Crystal; Space group; Case; Functional; Calculated minimum direct band gap [eV]; experiment
zincblende AlAs; -; -; GW (G0W0 from PBE); 2.709; smallest direct gap 3.0 eV (zincblende)
zinc-blende GaAs; F-43m; -; GW (G0W0 from PBE); 1.221; band gap 1.43 eV (sphalerite, at Γ)
rocksalt NaCl; -; -; GW (G0W0 from LDA); 8.081; band gap 8.5 eV (NaCl type)
tetragonal ordered ZnSe₀.₅Te₀.₅; P4̄m2; -; PBEsol; 0.910; ZnSe0.5Te0.5 (alloy, F-43m): band gap 2.3 eV
trigonal Ga₂AlP₂As; P3m1; -; GW (G0W0 from PBE); 2.222; -
tetragonal Al₂BAs₃; I4̄m2; -1.5% equibiaxial strain in (110); GW (G0W0 from PBE); 1.438; -
hexagonal ordered Mg₀.₅Zn₀.₅O; P6̄m2; -1% equibiaxial strain in (0001); PBEsol+U; 2.820; Mg0.5Zn0.5O (alloy, P63mc): band gap 4.5 eV (film)
GeSi3; P3m1; +1.6% biaxial strain in the (0001) plane, other dimensions held; GW (G0W0 from PBE); 1.027; -
rocksalt SrTe; Fm3̄m; -; GW (G0W0 from PBE); 3.669; smallest direct gap 3.6 eV (optical spectroscopy)
LaAlO3; P-6m2; -; HSE03; 3.325; LaAlO3 (R-3c): band gap 5.6 eV (single crystal, optical measurement)
rhombohedral AlBP₂; R3m; -; WC; 1.440; -
beta-BeO; -; strained +2.25% in shear between [100] and [001]; HSE06; 9.132; unstrained BeO (wurtzite, P63mc): band gap 10.59 eV
vacancy-ordered double perovskite Cs₂PbCl₆; -; -; HSE06@PBE; 2.569; -
rocksalt PbTe; -; +1.5% equibiaxial strain in (001); PW91; 0.762; unstrained PbTe (rocksalt, Fm-3m): smallest direct gap 0.32 eV (300 K, direct)
trigonal beryllium zinc sulfide BeZnS₂; P3m1; under uniaxial strain of +2% in the [0001] direction; LDA; 2.999; -
InScN2; P-4m2; -; revPBE; 1.853; -